Computed values

orthorhombic HfAlSi (space group Cmcm) by r2SCAN → bulk modulus B 121 GPa
cubic LiRuAlSi (space group F-43m) by r2SCAN → elastic shear modulus 40 GPa, Young's modulus E 110 GPa
hexagonal Ir6Sn5B2 (space group P-62m) by r2SCAN → cell volume per atom 16.5 Å³/atom [experiment: volume = 16.18 Å³/atom (diffraction)]
garnet-type Ca3Zn3Te2O12, ion: Mn2+, site: Ca by r²SCAN+U, scaled to measurement → Mn²⁺ emission energy (r2SCAN+U) 1.99 eV
Cs6Cu12ScTi2Mo2ReTe8Se12S4 (space group Pm) by r2SCAN → formation enthalpy -0.74 eV/atom
tetragonal ScMgFe2Ir4(100) surface (space group P4/mmm) by r2SCAN → γ_surf 2.18 J/m^2
triclinic PbBi25MnThTe7Se11S3 (space group P1) by r²SCAN+rVV10 → cell volume per atom 31.8 Å³/atom
La3CuSnS7 (space group P63), (10-11) surface by r2SCAN (remark: may be polar) → γ_surf 0.67 J/m^2
hexagonal PtIn(10-13) surface (space group P6/mmm) by r2SCAN → γ_surf 1.16 J/m^2
GeSi (space group Pnma), (011) surface by r²SCAN+rVV10 → γ_surf 1.28 J/m^2
orthorhombic NiB2 (space group Pmmn) by LDA → elastic shear modulus 75 GPa, Young's modulus E 205 GPa
Heusler Ru2TiAl (space group Fm-3m) by r2SCAN → elastic shear modulus 98 GPa, Young's modulus E 256 GPa
tetragonal Ni5CuZn2N(001) surface (space group P4/mmm), slab: large by the study of adsorption in HSE06 (starting from r²SCAN's structures) → HSE06 ΔE_ads(N) -1.35 eV, HSE06 ΔE_ads(O) -0.55 eV, HSE06 adsorption energy difference ΔE_N* − ΔE_O* -0.80 eV
CrNb2AsTe3 (space group P21/m) by r2SCAN → mass density 6.72 g/cm³, E_compound − E_competing phases 46 meV/atom, atomisation energy per atom 4.27 eV/atom, Fermi-level density of states 0.36 per eV per atom
orthorhombic Zr3MoSi4O16 (space group Pmm2) by r2SCAN → mass density 4.72 g/cm³, E_compound − E_competing phases 79 meV/atom, atomisation energy per atom 6.75 eV/atom
Ba2Pa2Hf2N7 (space group P-4m2) by r²SCAN+rVV10 → mass density 8.96 g/cm³, E_compound − E_competing phases 83 meV/atom, atomisation energy per atom 6.68 eV/atom
monoclinic BaSrC3 (space group P21/m) by HSE06 → theoretical band gap 0.79 eV
tetragonal Tl4TiO4 (space group I-4) by r2SCAN → mass density 8.28 g/cm³, E_compound − E_competing phases 34 meV/atom, atomisation energy per atom 4.28 eV/atom
triclinic PbLu15W7TcO48 (space group P1) by r²SCANh → formation enthalpy -3.12 eV/atom
hexagonal Ta3Au2N2 (space group P63/mmc) by r2SCAN → cell volume per atom 13.7 Å³/atom
monoclinic Mn5Fe5Ga2 (space group C2/m) by r2SCAN → highest magnetic moment on any atom 3.80 μB, magnetisation μ0M 1.66 T, absolute DOS spin polarization at EF 42 %, energy advantage of parallel spin alignment over the best alternative arrangement -32 meV per magnetic atom
cubic Ir32ZnAl31 (space group Im-3m) by r2SCAN → formation enthalpy -1.02 eV/atom
orthorhombic NaAg3O4 (space group Pmmm) by r2SCAN → formation enthalpy -0.46 eV/atom
trigonal Hg3Ti5Br10 (space group P3m1) by HSE06 → theoretical minimum direct band gap 0.95 eV, theoretical E_gap with SO coupling 0.00 eV
tetragonal La47NbAl16 (space group I4/mmm) by PBEsol → theoretical band gap 0.00 eV
tetragonal Ta3Ni4Pt2 (space group I4/mmm) by r2SCAN (remark: with spin-orbit coupling) → E_compound − E_competing phases 53 meV/atom
Y2Pd6B (space group R-3m), (10-11) surface by r2SCAN → γ_surf 1.26 J/m^2
anti-CdI2-type Ag2F by r2SCAN → cell volume per atom 14.8 Å³/atom [experiment: volume = 14.56 Å³/atom (diffraction)]
trirutile-type MnSb2O6 by HSE06 → theoretical band gap 1.11 eV [experiment: MnSb2O6 (P321): band gap = 1.78 eV (nanostructure, photoacoustic spectroscopy)]
cubic Pd3Be16Zn5 (space group P-43m) by revTPSS → mass density 5.67 g/cm³, Fermi-level density of states 0.13 per eV per atom
triclinic FeSi22O44(PO4) (space group P1) by r2SCAN → cell volume per atom 12.7 Å³/atom
hexagonal SrCe2O4 (space group P63/mmc), neutral Sr vacancy by r2SCAN → net moment change per monovacancy (ΔM_vac) 0.78 μB